DFT results

Compound & Space group & Case & Method & Remark & Mean atomic volume [Å³ per atom] & measured \\
\hline
C$_{12}$Cl$_8$N$_4$S$_2$ & C2/m, monoclinic & pressure: 1 GPa & rVV10 & - & 16 & - \\
ordered ScAs$_{0.5}$Sb$_{0.5}$ & R$\bar{3}$m, rhombohedral & - & r2SCAN & - & 23 & - \\
CuFeCa$_2$O$_4$ & C2/m, monoclinic & pressure: 4.5 GPa & PBEsol & - & 12 & - \\
tantalum (Ta) & Fd$\bar{3}$m, cubic & - & PBEsol & - & 18 & Ta (P-421m): volume 18.41 Å³/atom (diffraction) \\
carbon tetrafluoride (CF$_4$) & Cmc2$_1$, orthorhombic & pressure: 2 GPa & r²SCAN+D3(BJ) & - & 11 & CF4 (C2/c) at ambient pressure: volume 13.28 Å³/atom (diffraction) \\
W$_2$V$_2$TaSi$_{10}$ & I4/mmm, tetragonal & - & PBEsol & - & 13 & - \\
ordered Ag$_2$Sn$_{0.5}$Si$_{0.5}$STe$_2$ & Cm, monoclinic & under uniaxial strain of +1.2% in the [010] direction & r2SCAN & - & 29 & - \\
Cu$_3$NiMg$_2$ & R$\bar{3}$m, rhombohedral & - & PBEsol & - & 14 & - \\
CaClI & C2/m, monoclinic & - & r²SCAN+D3(BJ) & - & 34 & - \\
Ir$_7$Ni$_2$Fe$_2$Mn & Cmm2, orthorhombic & - & HSE06 & doubtful & 14 & - \\
Ni$_2$Li & Imma, orthorhombic & - & MACE-MPA-0 (machine-learned potential) & - & 11 & - \\
CoNi4 & I4/m & - & MACE-MPA-0 (machine-learned potential) & - & 11 & - \\
Ta3Nb2Fe & Cmmm & spins ferromagnetic & PBEsol & - & 16 & - \\
Al5InP2As4 & P3m1 & +1% uniaxial strain along [1-100] & PBEsol & - & 23 & - \\
Bi$_2$FeCoO$_8$ & Cmmm, orthorhombic & pressure: 1.5 GPa & PBEsol & - & 11 & - \\
Pb$_2$TiCaO$_6$ & P4mm, tetragonal & - & PBEsol & - & 14 & - \\
Nb8Pb & I4/mmm & - & r²SCAN+SOC & - & 19 & - \\
ordered Nb$_{0.5}$Ta$_{0.5}$CuAl$_2$ & C2, monoclinic & - & MACE-MPA-0 (machine-learned potential) & - & 15 & - \\
ZnAg$_4$Sc$_5$ & P4/mmm, tetragonal & under uniaxial strain of -1.5% in the [110] direction & r2SCAN & - & 20 & - \\
PbPdHf & Pnma, orthorhombic & - & PBEsol & - & 21 & - \\
C12H32N2Se9 & C2 & - & rVV10 & - & 13 & - \\
Ta2W3CrN6 & C2/m & - & PET-OMat-S (machine-learned potential) & - & 10 & - \\
SnCdSeTe & Amm2, orthorhombic & - & LDA & - & 26 & - \\
Co4NiCu3 & R-3m & at 5 GPa & PBEsol & - & 11 & - \\